Computed values

GGA-PBEsol gives K₅AuCl₄ (No. 12) a theoretical direct gap Eg,dir of 3.415 eV.
SCAN+rVV10 gives Fe₂Mn₃Pt₂Ni (No. 25) a total magnetic moment per atom of 1.88 μB per atom.
DFT-LDA predicts that HfTa₂VO₈ (No. 21) (under 12 GPa pressure) has a D(E) averaged from about 0.4 eV below to about 0.4 eV above EF of 0.326 states/eV per atom, a spin polarization near the Fermi level of 78.59 % and a largest on-site spin moment of 1.707 Bohr magnetons.
GGA-PBEsol gives Sc2Pd6B (Fm-3m) a mean atomic volume of 14.7 Å3/atom.
PBEsol+DMFT gives Mn4Fe3Ni (I4/mmm) a largest persistent d-electron local moment in the paramagnet of 2.481 Bohr magnetons and an instantaneous d-shell moment (maximum over sites) of 2.975 Bohr magnetons.
GGA-PBEsol predicts that BSc₃N₄ (No. 44) has a mean atomic volume of 12.1 Å3/atom.
MS-B86bl gives B2 CaTe (under 0.5 GPa pressure) a mean atomic volume of 30.5 Å3/atom. When CaTe (Fm-3m) at ambient pressure is measured, the volume is 31.93 Å³/atom (diffraction).
PET-MAD-S 1.6 (machine-learned potential) predicts that Pd₄Ag₅ (No. 71) has a mean atomic volume of 16.2 Å3/atom.